First-principles data

As measured, MnCO3 (R-3c) has a C11 of 224 GPa (Brillouin scattering), a C12 of 93 GPa (Brillouin scattering) and a C13 of 76 GPa (Brillouin scattering). At the r2SCAN0 level, calcite-type MnCO3 shows an isotropic modulus of rigidity of 50.2 GPa, an E (polycrystalline average) of 132 GPa, a Poisson coefficient ν in the isotropic approximation of 0.312, an elastic stiffness c11 of 230 GPa, an elastic stiffness c12 of 97.8 GPa and an elastic stiffness c13 of 78.8 GPa.